- Ca₂ZrO₄ (I4/mmm): PBEsol (remark: doubtful) me* 0.52 m₀
- AgAlS2 (Amm2): r²SCAN+D4 computed smallest valence-to-conduction band gap at the same k-point 0.585 eV; vs measured: AgAlS2 (I-42d): band gap 3.19 eV (the energy of the direct band-edge exciton, at 300 K, by thermoreflectance spectroscopy, on a single crystal)
- Ag₄BaAs₂ (R3̄m): r²SCAN+rVV10 electronic DOS in a window of about ±0.2 eV centered on the Fermi energy 0.090 states/eV per atom
- Bi₂O₂Se (I4/mmm): r2SCAN me* 0.19 m₀; vs measured: electron mass 0.17 m_e (tetragonal anti-ThCr2Si2 type, single crystal, in the basal plane, Shubnikov-de Haas)
- Cs₂Tl₃I₂Br₃ (C2/m): LDA volume per atom 39.3 Å³/atom
- Mn₁₃CoIr₂ (P4/mmm): r2SCAN (remark: doubtful: it relaxed to a cell whose proportions differ from the given one's by over 8%) elastic modulus C44 84.55 GPa, highest spin magnetic moment among all atomic sites 3.954 μB
- FeCo₃Pt₃ (R3m): PBEsol+DMFT computed band-gap energy 0.00 eV
- C₁₄H₁₂Cl₆Si₂ (P1̄), +0.5% biaxial strain in the (001) plane: rVV10 (remark: doubtful) hole conductivity effective mass (directional harmonic mean) 6.128 m₀
- Au₆Sn₅ (C2/c): r2SCAN volume per atom 22.6 Å³/atom
- CaMgIn₂Al (I4̄m2): MACE-MPA-0 (machine-learned potential) formation energy -0.21 eV atom⁻¹
- Sr₂Cu₃O₅ (Immm), -0.75% biaxial strain in the (001) plane: PBEsol (remark: doubtful) ΔE vs. the undeformed cell 1.036 meV per atom
- Zr₂N₂Te (Immm): r2SCAN strong-absorption onset (α = 10 μm⁻¹) 2.523 eV, power reflection coefficient at 589 nm 31.45 %, refractive index at 589 nm 3.552, k at 589 nm 0.068, refractive index at 193 nm 1.994, k at 193 nm 1.413